Computed values

Compound & Space group & Case & Functional & Remark & Result & experimental value \\
\hline
rock-salt RbH & Fm-3m & - & r²SCAN+rVV10 & - & density 2.73 g/cm³; cohesive energy 1.86 eV/atom & density 2.6 g/cm³ (rock salt, direct determination), cohesive energy 82.8 kcal/mol (298 K) \\
hexagonal Hf2V3Ru & P63/mmc & - & r2SCAN & - & magnetic moment 0.0 μB/atom & - \\
orthorhombic cesium iodate & Pmn21 & - & HSE06 & - & theoretical band gap 4.2 eV & CsIO3 (R3m): band gap 4.2 eV (powder) \\
tetragonal Li2WSe4 & I-42m & - & r2SCAN & - & electronic permittivity by r2SCAN 4.66 & - \\
InAl3P4 & P63mc & - & HSE06 & - & volume 22 Å³/atom & - \\
PmMg9Zn6Bi11 & P1 & - & r2SCAN & 4f moments left out & magnetic moment 0.0 μB/atom & - \\
hexagonal Sc3Zr2Sn3B & P63/mcm & - & PBE & - & theoretical band gap 0.0 eV & - \\
monoclinic BaSrS4 & C2 & gap: HSE06, wavelength: 589, thickness: 500 & r²SCAN+rVV10 & - & theoretical Kane energy of the transition across the least direct gap 0.02 eV & - \\